First-principles data

## KPtS6I (space group P312), +0.75% biaxial strain in the (10-10) plane
DFT (PBEsol) results
energy relative to the unstrained cell: 0.267 meV/atom
mean in-plane stress, positive in tension: 0.237 GPa

## ordered CaI$_{0.25}$Br$_{1.75}$ (space group Cm)
DFT (PBEsol) results
mean electron mass: 0.73 m_e

## copper tin oxide (CuSnO$_{2}$) (space group P4mm), +3% strain along [100], no Poisson relaxation
PBE+D3(BJ) results
density of states within about 0.2 eV of the Fermi level: 0.495 states/eV per atom
mean Fermi velocity: 3.016 10⁵ m/s
uniaxial stress, positive in tension: 4.303 GPa

## TiPbO$_{2}$S (space group Pmm2), at p = 6 GPa
DFT (PBEsol) results
lattice constant a: 3.825 Å
lattice constant b: 4.767 Å
lattice constant c: 4.021 Å
density: 7.227 g/cm³
mean distance to the nearest neighbour: 2.121 Å
shortest distance from Ti to its first shell of neighbours: 1.778 Å

## titanium platinum cobalt silicide (Ti$_{4}$Pt$_{3}$CoSi$_{8}$) (space group Pm)
r2SCAN meta-GGA results
density of states within about 0.4 eV of the Fermi level: 0.525 states/eV per atom

## hcp Co
DFT-LDA results
net moment: 1.4 μB/atom
experiment: saturation moment per atom = 1.71 μB

## GeSiSb$_{2}$O (space group Cc), -2% axial strain in the [001] direction
PET-OMat-S (machine-learned potential) results
volume: 25 Å³/atom

## MoB2 (space group P63/mmc), +4.5% biaxial strain in the (11-20) plane
DFT (PBEsol) results
density of states within about 0.2 eV of the Fermi level: 0.260 states/eV per atom
energy relative to the unstrained cell: 77.99 meV/atom
mean in-plane stress, positive in tension: 27.88 GPa

## intermetallic Ru$_{3}$Co$_{2}$NiAl$_{6}$ (space group Cmmm), cell parameters taken from Ru$_{3}$NiPt$_{2}$Al$_{6}$
DFT (PBEsol) results
density of states within about 0.4 eV of the Fermi level: 0.673 states/eV per atom

## ordered HfS$_{1.5}$Se$_{0.5}$ (space group P3m1), (0001) biaxial strain, ε = +1.5%
DFT (PBE) results
calculated band gap: 0.8 eV

## zirconium niobium nitride (ZrNbN$_{2}$) (space group P4/mmm)
DFT (PBEsol) results
energy of formation: -1.6 eV/atom

## V$_{3}$Sb$_{2}$Se$_{3}$ (space group P-62m), +2.4% strain along [0001], no Poisson relaxation
DFT (PBEsol) results
density of states within about 0.2 eV of the Fermi level: 0.787 states/eV per atom
spin polarisation near the Fermi level: 56.54 %
largest spin moment on one atom: 1.239 μB
energy relative to the unstrained cell: 2.931 meV/atom
uniaxial stress, positive in tension: 2.012 GPa